Calculated properties

Compound, Symmetry, System, lab value, Method, Result
PtNiGeSi, P4mm, -, -, DFT-PBEsol, a-axis lattice constant 3.317 Å; cell length c 4.959 Å; density ρ 10.79 g/cc; ⟨dNN⟩ 2.440 Å
ordered Zr0.75Ti0.25N, Pmmm, (010)-plane biaxial strain: -1.6%, -, DFT-PBE, a-axis lattice constant 3.146 Å; cell parameter along the b axis 4.563 Å; cell length c 6.292 Å; density ρ 6.941 g/cc; ⟨dNN⟩ 2.207 Å; shortest bond length from Zr to its first coordination sphere 2.205 Å
Ag3Cu9Sn4, Pm, +3% uniaxial strain along [001], -, DFT-PBE, a-axis lattice constant 5.723 Å; cell parameter along the b axis 4.398 Å; cell length c 10.20 Å; density ρ 8.865 g/cc; ⟨dNN⟩ 2.680 Å; shortest bond length from Sn to its first coordination sphere 2.703 Å
α-cristobalite GeO2, P41212, -, "a = 4.99, c = 7.06 Å (α-cristobalite type); GeO2 (amorphous): density = 3.67 g/cm³", DFT-PBEsol, a-axis lattice constant 4.981 Å; cell length c 7.185 Å; density ρ 3.899 g/cc
Mn3SiO5, C2/m, -, -, PBE+U, a-axis lattice constant 9.463 Å; cell parameter along the b axis 9.427 Å; cell length c 4.825 Å; angle between the a and c axes of the conventional cell 90.00 °
MnP-type nickel monosilicide, Pnma, under uniaxial strain of -0.5% in the [010] direction, "NiSi (Pnma): a = 5.175, b = 3.332, c = 5.609 Å (diffraction, on the paper's own axes); unstrained NiSi (Pnma): density = 5.93 g/cm³", DFT-PBE, a-axis lattice constant 5.207 Å; cell parameter along the b axis 3.324 Å; cell length c 5.643 Å; density ρ 5.901 g/cc; ⟨dNN⟩ 2.288 Å; shortest bond length from Ni to its first coordination sphere 2.288 Å
CaPbF4, R-3m, -1% biaxial strain in the (0001) plane, -, DFT-PBEsol, a-axis lattice constant 3.971 Å; cell length c 19.85 Å; density ρ 5.943 g/cc; ⟨dNN⟩ 2.385 Å; shortest bond length from Ca to its first coordination sphere 2.335 Å; longest Ca–neighbour distance in the first coordination sphere 2.406 Å
InGaAl2O6, R3, under uniaxial strain of +0.8% in the [0001] direction, -, DFT-PBE, a-axis lattice constant 5.046 Å; cell length c 13.85 Å; density ρ 5.458 g/cc; ⟨dNN⟩ 1.931 Å; shortest bond length from Ga to its first coordination sphere 1.952 Å; longest Ga–neighbour distance in the first coordination sphere 2.186 Å